{"formula": "Li₂Sn₂O₅", "sg": "Ccc2", "case": "uniaxial ε_[010] = +1.5%, ε_⊥ = 0", "xc": "HSE06@PBE", "calculated band gap [eV]": 3.54}
{"formula": "CsMnP", "sg": "P4/nmm", "case": "opposite spins on successive (100) layers", "xc": "LDA", "calculated band gap [eV]": 0.00}
{"formula": "TiSiO4", "sg": "P21", "xc": "r2SCAN0", "calculated band gap [eV]": 7.02}
{"formula": "yttrium(III) nitride", "sg": "P6̄m2", "experimental value": "YN (Fm-3m): band gap 1.5 eV", "xc": "WC", "calculated band gap [eV]": 0.00}
{"formula": "A15 V3Ge", "sg": "Pm-3n", "case": "+1% uniaxial strain along [111]", "experimental value": "unstrained V3Ge (Pm-3n): band gap 0 eV (a metal, no gap)", "xc": "AM05", "calculated band gap [eV]": 0.00}
{"formula": "Li4MnCo3O8", "sg": "R-3m", "case": "-1% biaxial strain in the (0001) plane", "xc": "HSE06", "calculated band gap [eV]": 0.00}
{"formula": "NaAg₂PS₄", "sg": "I4̄2m", "case": "uniaxial [001] strain of -1.2%", "xc": "HSE06@PBE", "calculated band gap [eV]": 2.84}
{"formula": "InGaSe2", "case": "sheet, on the lattice of InGaS2", "xc": "PBE+D3(BJ)", "calculated band gap [eV]": 1.69}